Computed values

PBE+U run on ordered Cs0.5Li1.5S in P-3m1, #164 finished: calculated direct band gap = 2.921 eV
HSEsol run on Pb2SnTiO6 in P4mm, #99 finished: calculated direct band gap = 3.189 eV
LDA run on Al3BP4 in P-43m, #215 finished: calculated direct band gap = 1.154 eV
HSE06@PBE run on InBN2 in R3m, #160 finished: calculated direct band gap = 1.899 eV
HSE06 run on double perovskite Cs2CuInBr6 finished: calculated direct band gap = 0.364 eV
mBJ+SOC run on ordered Hf0.5Zr0.5O2 in P-4m2, #115, +3% biaxial strain in the (001) plane, other dimensions held finished: calculated direct band gap = 4.957 eV
PBE0+D3(BJ) run on ordered Ca0.5Sr0.5TiO3 in Pmm2, #25, on the lattice of CaSrHf2O6 finished: calculated direct band gap = 4.540 eV
HSEsol run on TiSiC2 in P3m1, #156 finished: calculated direct band gap = 1.805 eV
HSE06 run on PbAl2TiO6 in P4/mmm, #123 finished: calculated direct band gap = 1.726 eV
LDA+U run on SrHfN2 in P4/nmm, #129, at 20 GPa finished: calculated direct band gap = 1.234 eV
PBEsol run on LaYAl2O6 in P4/mmm, at 3 GPa finished: calculated direct band gap = 3.466 eV
SCAN run on ordered Sn0.5Ge0.25Si0.25O2 in Cmmm, #65, +1.5% biaxial strain in the (001) plane finished: calculated direct band gap = 1.458 eV
HSE06@PBE run on B1 AlN finished: calculated direct band gap = 7.134 eV; vs lab value: AlN (F-43m): smallest direct gap = 5.93 eV (film, spectroscopic ellipsometry)
HSE06@PBE run on wurtzite InP in P6_3mc, #186, -1% uniaxial strain along [0001] finished: calculated direct band gap = 1.375 eV; vs lab value: InP (P63mc): band gap = 1.42 eV (nanostructure, 300 K, photoluminescence)
PBE run on ordered In0.5Ga0.25Al0.25N in Pm, #6, +2% biaxial strain in the (010) plane finished: calculated direct band gap = 0.540 eV
HSE06 run on MgScYO4 in Aem2, #39, at 3 GPa finished: calculated direct band gap = 5.297 eV